[LDA] NaCl-type SrS: highest zone-center phonon frequency with LO-TO splitting = 291 cm⁻¹, longitudinal optical phonon frequency at the Γ point = 291 cm⁻¹ [measured: zone-centre LO phonon 282 cm⁻¹]
[vdW-DF2] alpha-ZrCr2: lattice parameter a = 7.254 Å [measured: a = 7.207 Å (C15)]
[vdW-DF-cx] ScCu2 [I4/mmm]: E_f = -0.27 eV atom⁻¹
[SCAN] B2 HfRu [Pm-3m]: net magnetic moment μ = 0.00 Bohr magnetons per atom
[B3LYP] NASICON-type RbTi2(PO4)3: V/N = 13.4 Å^3/atom [measured: volume 12.97 Å³/atom (295 K, diffraction)]
[HSE06] LiNiPO4 [Pnma]: lattice parameter a = 10.054 Å, unit-cell edge length b = 5.862 Å, lattice parameter c = 4.676 Å [measured: a = 10.02 Å (olivine, orthorhombic Pnma, Pnma setting, on the paper's own axes)]
[r2SCANh] trirutile CoSb2O6 (remark: in its own antiferromagnetic order): net magnetic moment μ = 0.00 Bohr magnetons per atom
[LDA] andradite (Ca3Fe2Si3O12): effective isotropic shear modulus μ = 85.1 GPa, isotropic Young's modulus = 217 GPa, aggregate Poisson's ratio = 0.276, elastic tensor component C11 = 286 GPa, elastic tensor component C12 = 99.0 GPa, elastic tensor component C13 = 99.0 GPa [measured: shear modulus 90 GPa (andradite, garnet, single crystal, 298 K, 96 mol% andradite), C11 289 GPa (andradite, garnet, single crystal, 298 K, 96 mol% andradite), C12 92 GPa (andradite, garnet, single crystal, 298 K, 96 mol% andradite)]
[r2SCAN+rVV10] rhombohedral Cs4PbBr6: cohesive energy per atom = 3.18 eV atom⁻¹
[B3LYP] K2FeGe3Se8 [P21, monoclinic] (remark: it relaxed far from the starting structure): V/N = 33.7 Å^3/atom [measured: volume 28.22 Å³/atom (153 K, diffraction)]
[vdW-DF3-opt2] GaSb: calculated energy gap = 0.00 eV [measured: band gap 0.75 eV (zincblende, 300 K, direct)]
[HSE06] Zr2InC MAX phase [P63/mmc, hexagonal]: effective isotropic shear modulus μ = 93.8 GPa, isotropic Young's modulus = 227 GPa, aggregate Poisson's ratio = 0.208, elastic tensor component C11 = 277 GPa, elastic tensor component C12 = 66.0 GPa, elastic tensor component C13 = 60.1 GPa
[revPBE+D3] Sc5Si3 [P63/mcm, hexagonal]: V/N = 18.6 Å^3/atom
[RPBE] tetragonal SrC2 [I4/mmm, tetragonal]: E_f = -0.01 eV atom⁻¹ [measured: formation enthalpy -84.5 kJ/mol (tetragonal, 298 K)]
[r2SCAN0] Cs2ZnGe3Se8 [P212121, orthorhombic]: calculated energy gap = 3.37 eV [measured: band gap 2.31 eV (orthorhombic)]
[revPBE] K2Au2SnS4 [P-1, triclinic]: V/N = 37.5 Å^3/atom [measured: volume 26.85 Å³/atom (diffraction)]
[rev-vdW-DF2] brucite Mg(OH)2 [P-3m1]: V/N = 8.1 Å^3/atom [measured: volume 8.15 Å³/atom (diffraction)]
[PBE] ilmenite NaBiO3: V/N = 15.1 Å^3/atom [measured: volume 14.30 Å³/atom (diffraction)]
[vdW-DF3-opt2] tetragonal TlInTe2 [I4/mcm, tetragonal]: V/N = 32.6 Å^3/atom [measured: volume 32.38 Å³/atom (diffraction)]
[LAK] KInSe2 [C2/c]: E_f = -1.14 eV atom⁻¹
[HSEsol] cubic perovskite CsPbCl3: V/N = 35.6 Å^3/atom [measured: volume 35.22 Å³/atom (diffraction)]
[r2SCAN+D4] 3R-CuGaO2 (remark: without LO-TO splitting): highest optical phonon frequency at Γ = 734 cm⁻¹ [measured: highest zone-centre phonon 729 cm⁻¹ (rhombohedral delafossite, Raman spectroscopy)]
[r2SCAN+D3] Pt2Al3 [P-3m1, trigonal]: E_f = -1.07 eV atom⁻¹ [measured: formation enthalpy -475 kJ/mol (quoted from the de Boer and Pretorius compilations)]
[optB88-vdW] huntite-type GdFe3(BO3)4 (remark: in its own antiferromagnetic order): net magnetic moment μ = 0.00 Bohr magnetons per atom
[PBEsol] AlB2-type TiB2 [P6/mmm, hexagonal]: effective isotropic shear modulus μ = 269 GPa, isotropic Young's modulus = 604 GPa, aggregate Poisson's ratio = 0.122, elastic tensor component C11 = 676 GPa, elastic tensor component C12 = 72.4 GPa, elastic tensor component C13 = 113 GPa [measured: shear modulus 249 GPa (ceramic), Young's modulus 584.7 GPa, Poisson's ratio 0.11 (polycrystal), C11 690 GPa (hexagonal, single crystal, 298 K), C12 48 GPa (single crystal, dynamic resonance), C13 93 GPa (single crystal, dynamic resonance)]
[vdW-DF-cx] cubic KTaO3: V/N = 12.7 Å^3/atom [measured: volume 12.69 Å³/atom (298 K, diffraction)]
[r2SCAN] CsDyZnTe3 [Cmcm, orthorhombic]: V/N = 36.8 Å^3/atom [measured: volume 35.46 Å³/atom (153 K, diffraction)]
[LAK] CsTmCdTe3 [Cmcm, orthorhombic], on the r2SCAN+rVV10 structure (remark: 4f levels left out): calculated minimum direct energy gap = 2.01 eV [measured: band gap 2.01 eV (orthorhombic)]
[optB88-vdW] FeGe(OH)6 [P1, triclinic]: net magnetic moment μ = 0.29 Bohr magnetons per atom
[LAK] SrSeO4 [P21/c, monoclinic]: V/N = 14.7 Å^3/atom [measured: volume 14.52 Å³/atom (diffraction)]
[PBE+D3] delta-YH2 [Fm-3m]: V/N = 11.4 Å^3/atom [measured: volume 11.71 Å³/atom (diffraction)]
[r2SCAN] Ti2Ga [P63/mmc, hexagonal]: lattice parameter c = 5.476 Å [measured: c = 5.501 Å (B8_2 (Ni2In type))]